W2P3 [C2/m] was studied in PBEsol, where its formation energy per atom equals -0.45 eV/atom.
Within PBEsol, trirutile ZnTa$_{2}$O$_{6}$ is found to have an a-axis lattice constant of 4.747 Å, a length of lattice vector c of 9.167 Å, a theoretical density of 8.414 g/cm^3 and a ⟨d$_{NN}$⟩ of 1.993 Å.
Ba$_{2}$FeTaO$_{6}$ [P4/mmm] was studied in PET-OMat-S (machine-learned potential) (remark: not the ground state), where its volume per atom equals 13.9 Å3/atom.
Within PBEsol, SrCu$_{2}$O$_{4}$ [I4$_{1}$/a] (+3.6% [110]/[001] shear strain) is found to have an energy relative to the unstrained structure of 2.243 meV atom⁻¹ and a shear stress τ of 1.664 GPa.
PbCd$_{4}$S$_{3}$Se$_{2}$ [R3m] was studied in PBEsol, where its computed electronic band gap equals 0.67 eV.
Sn$_{2}$ZrS$_{3}$Te$_{3}$ [P3m1] (under uniaxial strain of -0.8% in the [11$\bar{2}$0] direction) was studied in rev-vdW-DF2, where its volume per atom equals 27.0 Å3/atom.
C$_{4}$H$_{4}$GaI$_{3}$N$_{2}$ [P$\bar{1}$] (+1.6% isotropic strain within the (001) plane) was studied in r²SCAN+D3(BJ), where its energy relative to the unstrained structure equals 0.474 meV atom⁻¹ and its average in-plane stress (σ$_{xx}$ + σ$_{yy}$)/2 (tensile > 0) equals 0.214 GPa.
Within SevenNet-l3i5 (machine-learned potential), Zr$_{4}$C$_{2}$PO [R$\bar{3}$m] is found to have a volume per atom of 14.4 Å3/atom.
Co$_{2}$InAg$_{3}$Au$_{4}$ [Amm2] was studied in HISS (remark: not the ground state), where its computed electronic band gap equals 0.00 eV.
Within DD-r²SCANH, GaSF [P3m1] is found to have a computed electronic band gap of 5.69 eV.
Ca$_{2}$CoZn$_{2}$ [Immm] was studied in r2SCAN (remark: doubtful: it includes the strain energy of another functional's geometry), where its formation energy per atom equals -0.03 eV/atom.
ScAl$_{2}$SiNO [R$\bar{3}$m] was studied in r2SCAN, where its computed electronic band gap equals 0.00 eV.
Within BEEF-vdW, BeHgZn2S4 [R3m] is found to have an elastic modulus C$_{33}$ of 141.2 GPa, an elastic modulus C$_{44}$ of 25.11 GPa, a VRH Poisson's ratio of 0.312, a polycrystalline longitudinal elastic wave velocity v$_{l}$ of 4.613 km s⁻¹, a transverse wave speed c$_{T}$ in a polycrystalline solid of 2.410 km s⁻¹ and a Debye temperature from elastic wave velocities of 293.3 K.
W$_{2}$Co$_{2}$NiRh [C2] (-1.6% isotropic strain within the (001) plane) was studied in r2SCAN (remark: doubtful), where its energy relative to the unstrained structure equals 12.04 meV atom⁻¹.
Within r²SCAN+rVV10, CaH$_{2}$S$_{2}$ [P$\bar{3}$m1] is found to have a volume per atom of 19.0 Å3/atom.
Within PBEsol, Ga$_{5}$N$_{2}$PSb$_{2}$ [R3m] (2.5 GPa) is found to have a volume per atom of 18.8 Å3/atom.
BaSnHf$_{2}$O$_{6}$ [Fm$\bar{3}$m] was studied in SevenNet-l3i5 (machine-learned potential), where its polycrystalline longitudinal elastic wave velocity v$_{l}$ equals 5.852 km s⁻¹, its transverse wave speed c$_{T}$ in a polycrystalline solid equals 3.299 km s⁻¹ and its Debye temperature from elastic wave velocities equals 447.6 K.
Within r2SCAN, Ta$_{2}$Ir [I4/mmm] is found to have a computed electronic band gap of 0.00 eV.
Within PBEsol, HgBe2Zn2STe4 [P1] is found to have a volume per atom of 24.5 Å3/atom.
Within r2SCAN, Pt2Ag5Au5 [Pmmm] (-1% uniaxial strain along [010]) is found to have an a-axis lattice constant of 4.063 Å, a b-axis length of 4.077 Å, a length of lattice vector c of 12.28 Å, a theoretical density of 15.63 g/cm^3, a ⟨d$_{NN}$⟩ of 2.858 Å and a distance from gold to the closest atom in its first coordination shell of 2.833 Å.
Mn$_{3}$Fe$_{2}$Pt [P3m1] was studied in LDA (remark: not the ground state), where its magnetization M equals 2.47 μB/atom.
Within HSE06, TlInCdGeTe$_{4}$ [I222] is found to have a computed smallest valence-to-conduction band gap at the same k-point of 0.547 eV.
Within PBEsol, KScO$_{2}$ [P6$_{3}$/mmc] (10 GPa) is found to have an arithmetic mean of the Voigt and Reuss shear moduli of 81.57 GPa, a Hill-averaged Young's modulus of 207.2 GPa, an elastic modulus C$_{11}$ of 281.5 GPa, an elastic modulus C$_{12}$ of 99.41 GPa and an elastic modulus C$_{13}$ of 80.23 GPa.
Experiment gives unstrained InTaO4 (P2/c) a volume of 11.98 Å³/atom (diffraction). monoclinic InTaO$_{4}$ (under uniaxial strain of -1% in the [100] direction) was studied in PBEsol, where its volume per atom equals 12.1 Å3/atom.
Within HSE06, Na2HgSnCl6 [R3] is found to have a computed smallest valence-to-conduction band gap at the same k-point of 2.869 eV.
SrZrTi$_{2}$O$_{7}$ [C2] was studied in revTPSS, where its volume per atom equals 14.9 Å3/atom.
Cs3RbSn4Bi4 [Cm] (-4.5% uniaxial strain along [001]) was studied in r2SCAN, where its energy relative to the unstrained structure equals 7.987 meV atom⁻¹ and its uniaxial stress σ (positive in tension) equals -1.246 GPa.
Within MACE-MPA-0+D3(BJ) (machine-learned potential), HgBe$_{4}$Se$_{2}$Te$_{3}$ [R3m] is found to have a volume per atom of 21.8 Å3/atom.
CrPd [P4/mmm] was studied in LDA, where its magnetization M equals 0.00 μB/atom.
FeCo$_{2}$PtN [P4/mmm] (9 GPa) was studied in LDA, where its magnetization M equals 1.11 μB/atom.
As measured, TmIn3 (Pm-3m) has a band gap of 0 eV (metallic, no gap). Within PBEsol+U, TmIn3 [Pm-3m] is found to have a computed electronic band gap of 0.00 eV.
Ba$_{2}$CrNbO$_{6}$ [Fm$\bar{3}$m] was studied in HSE06 (remark: not the ground state), where its computed electronic band gap equals 3.28 eV.